When a neutral tellurium antisite on the sulfur site in a sheet of Hf3S3Se2Te (36 atoms per supercell) is calculated with GGA-PBEsol, the theoretical widest band gap in the vicinity of the Fermi level is 0.227 eV and the theoretical HOMO-LUMO energy gap ΔE_HL is 0.227 eV.

We ran GGA-PBEsol on a neutral silver monovacancy in Ba2CaAg2S4 (C2/m) (36 atoms per supercell) and found that its theoretical widest band gap in the vicinity of the Fermi level is 1.557 eV and its theoretical HOMO-LUMO energy gap ΔE_HL is 0.000 eV.

As measured, undoped ZnSiAs2 (chalcopyrite, I-42d) has a band gap of 1.74 eV (298 K, pseudodirect). We ran HSE06 on a boron-on-zinc substitution in chalcopyrite zinc silicon arsenide (1 of 8 replaced) and found that its theoretical widest band gap in the vicinity of the Fermi level is 0.872 eV and its theoretical HOMO-LUMO energy gap ΔE_HL is 0.000 eV.

When β-K2SO4-type barium orthosilicate is calculated with LDA, the theoretical widest band gap in the vicinity of the Fermi level is 4.721 eV and the theoretical HOMO-LUMO energy gap ΔE_HL is 4.721 eV.

When a neutral tantalum monovacancy in CsTaI6 (C2/c) (32 atoms per supercell) is calculated with HSE06 (remark: doubtful: the cell, or its vacuum, may be too small for this result), the theoretical widest band gap in the vicinity of the Fermi level is 0.858 eV.

Measurements on Fe3Al2Si3 (P-1) find a band gap of 0.18 eV (polycrystal, Arrhenius plot of resistivity). We ran HSE12 on Fe3Al2Si3 (P-1) and found that its theoretical widest band gap in the vicinity of the Fermi level is 1.384 eV and its theoretical HOMO-LUMO energy gap ΔE_HL is 1.384 eV.

When ZnSiP2 (I-42d) is measured, the band gap is 2.1 eV (chalcopyrite, earlier experiments on single crystals). When chalcopyrite zinc silicon phosphide is calculated with HSE06, the theoretical widest band gap in the vicinity of the Fermi level is 1.977 eV and the theoretical HOMO-LUMO energy gap ΔE_HL is 1.977 eV.

When a neutral antimony monovacancy (next to 4 Al) in In3Al3As4Sb2 (Cm) (36 atoms per supercell) is calculated with HSE06, the theoretical widest band gap in the vicinity of the Fermi level is 0.630 eV and the theoretical HOMO-LUMO energy gap ΔE_HL is 0.000 eV.

As measured, undoped TaNO (P21/c) has a band gap of 2.4 eV. We ran rev-vdW-DF2 on an antimony-on-nitrogen substitution in beta-TaNO (1 of 16 replaced) (remark: doubtful) and found that its theoretical widest band gap in the vicinity of the Fermi level is 0.698 eV.

When CdInGaSe2Te2 (C2) is calculated with r²SCAN, the theoretical widest band gap in the vicinity of the Fermi level is 1.412 eV and the theoretical HOMO-LUMO energy gap ΔE_HL is 1.412 eV.

We ran HSE06 on a neutral O vacancy in KLi6BiO6 (R-3m) (28-atom cell) and found that its theoretical widest band gap in the vicinity of the Fermi level is 1.948 eV and its theoretical HOMO-LUMO energy gap ΔE_HL is 1.948 eV.

We ran DD-r2SCANH on an antimony-on-silicon substitution in tribarium silicate (P-43m) (1 of 4 replaced) (remark: doubtful) and found that its theoretical widest band gap in the vicinity of the Fermi level is 2.568 eV.

When a gold-on-copper substitution in stannite Cu2CdGeTe4 (doped with 25% gold) is calculated with ωB97X (remark: doubtful), the theoretical widest band gap in the vicinity of the Fermi level is 4.451 eV.

When CdZnSeTe (Cc) is calculated with HSE06, the theoretical widest band gap in the vicinity of the Fermi level is 1.717 eV and the theoretical HOMO-LUMO energy gap ΔE_HL is 1.717 eV.

When a neutral francium monovacancy (next to 4 F and 2 H) in Fr5HF4 (I4/m) (30 atoms per supercell) is calculated with GGA-PBEsol, the theoretical widest band gap in the vicinity of the Fermi level is 2.919 eV and the theoretical HOMO-LUMO energy gap ΔE_HL is 0.251 eV.

We ran HSE06 on Br substituting for S in CdZn2STe2 (Imm2) (1 in 5) and found that its theoretical widest band gap in the vicinity of the Fermi level is 1.581 eV and its theoretical HOMO-LUMO energy gap ΔE_HL is 0.000 eV.

When a neutral sulfur monovacancy (next to 1 Ag, 1 Y and 2 Zr) in YAgZrS4 (Imma) (28 atoms per supercell) is calculated with HSE06, the theoretical widest band gap in the vicinity of the Fermi level is 1.455 eV and the theoretical HOMO-LUMO energy gap ΔE_HL is 1.455 eV.

When a germanium-on-tin substitution in stannite-type copper cobalt tin selenide (1 of 4 replaced) is calculated with HISS, the theoretical widest band gap in the vicinity of the Fermi level is 1.695 eV, the theoretical HOMO-LUMO energy gap ΔE_HL is 1.695 eV, the total magnetic moment per cell is 0.000 Bohr magnetons and the largest local spin magnetic moment μ_spin is 2.643 Bohr magnetons.

When a neutral fluorine monovacancy (next to 2 Mg) in Na2MgAlF7 weberite (44 atoms per supercell) is calculated with r²SCAN, the theoretical widest band gap in the vicinity of the Fermi level is 5.730 eV and the theoretical HOMO-LUMO energy gap ΔE_HL is 1.050 eV.

We ran r2SCAN+rVV10 on a neutral titanium monovacancy in TiGeO4 (Pmc2_1) (24 atoms per supercell) and found that its theoretical widest band gap in the vicinity of the Fermi level is 1.144 eV and its theoretical HOMO-LUMO energy gap ΔE_HL is 0.894 eV.

We ran evGW0@r2SCAN on Pt substituting for Pd in half-Heusler ZrPdGe (F-43m) (1 in 16) and found that its theoretical widest band gap in the vicinity of the Fermi level is 1.067 eV and its theoretical HOMO-LUMO energy gap ΔE_HL is 1.067 eV.

When a neutral indium monovacancy (site 4 of 5) in In5AlAs6 (Pm) (24 atoms per supercell) is calculated with HSE06, the theoretical widest band gap in the vicinity of the Fermi level is 0.629 eV and the theoretical HOMO-LUMO energy gap ΔE_HL is 0.000 eV.

When BaCuSb (P6_3/mmc) is calculated with HSEsol, the theoretical widest band gap in the vicinity of the Fermi level is 0.301 eV and the theoretical HOMO-LUMO energy gap ΔE_HL is 0.301 eV.

When a neutral oxygen monovacancy (next to 1 Cd, 1 Sn and 2 Zn) in CdZn3Sn2O8 (R-3m) (28 atoms per supercell) is calculated with HSE06, the theoretical widest band gap in the vicinity of the Fermi level is 1.508 eV and the theoretical HOMO-LUMO energy gap ΔE_HL is 1.508 eV.

When an indium-on-cadmium substitution in MgCdHg2Te4 (P-42m) (1 of 4 replaced) is calculated with HSE06, the theoretical widest band gap in the vicinity of the Fermi level is 0.884 eV and the theoretical HOMO-LUMO energy gap ΔE_HL is 0.000 eV.

We ran HSE06 on a copper-on-zinc substitution (site 3 of 5) in MgZn5O6 (Pm) (1 of 10 replaced) (remark: doubtful) and found that its theoretical widest band gap in the vicinity of the Fermi level is 2.485 eV.

We ran PBE0-1/3 on a neutral sodium monovacancy in K2NaInBr4 (P2/m) (32 atoms per supercell) (remark: doubtful: the run may have ended in a false, metastable or unconverged electronic or spin state) and found that its theoretical widest band gap in the vicinity of the Fermi level is 3.691 eV and its theoretical HOMO-LUMO energy gap ΔE_HL is 0.000 eV.

We ran HSE06 on Ir substituting for Lu in M-type LuTaO4 (C2/c) (1 in 4) and found that its theoretical widest band gap in the vicinity of the Fermi level is 3.371 eV and its theoretical HOMO-LUMO energy gap ΔE_HL is 3.371 eV.

When a chlorine-on-nitrogen substitution in pyrite-type GeN2 (Pa-3) (doped with 12.5% chlorine) is calculated with HSE06, the theoretical widest band gap in the vicinity of the Fermi level is 2.360 eV and the theoretical HOMO-LUMO energy gap ΔE_HL is 2.360 eV.

When InGaAl2P4 (Pmm2) is calculated with evGW@r2SCAN, the theoretical widest band gap in the vicinity of the Fermi level is 2.124 eV and the theoretical HOMO-LUMO energy gap ΔE_HL is 2.124 eV.

When a neutral hydrogen monovacancy (1-fold site) in Cs3PdH5 (P4/mbm) (36 atoms per supercell) is calculated with HSE06, the theoretical widest band gap in the vicinity of the Fermi level is 1.591 eV, the theoretical HOMO-LUMO energy gap ΔE_HL is 1.591 eV, the total magnetic moment per cell is 1 Bohr magnetons and the largest local spin magnetic moment μ_spin is 0.199 Bohr magnetons.

When Te substituting for Ag in Ag2HgSnSe4 (Pmn21) (1 in 8) is calculated with evGW0@r2SCAN, the theoretical widest band gap in the vicinity of the Fermi level is 0.373 eV and the theoretical HOMO-LUMO energy gap ΔE_HL is 0.373 eV.